Calculated properties

Compound & Symmetry & System & Theory & Result & measured \\
\hline
PdAuSn$_8$ & #21 & - & SevenNet-0 (machine-learned potential) & formation energy from the elements -0.18 eV atom⁻¹ & - \\
MnFe2Co2Ni7 & Amm2 & -1.2% biaxial strain in the (001) plane & MEAM (force field) & average volume per atom 11.1 A^3/atom & - \\
C54 TiSi2 & Fddd & at 7.5 GPa & r²SCAN & average volume per atom 13.4 A^3/atom & TiSi2 (Fddd) at ambient pressure: volume = 14.14 Å³/atom (diffraction) \\
CoFe & #65 & +3% strain applied along the [100] axis & MEAM (force field) & E(ε) − E(0) 2.897 meV/atom; uniaxial stress (tension positive) 2.636 GPa & - \\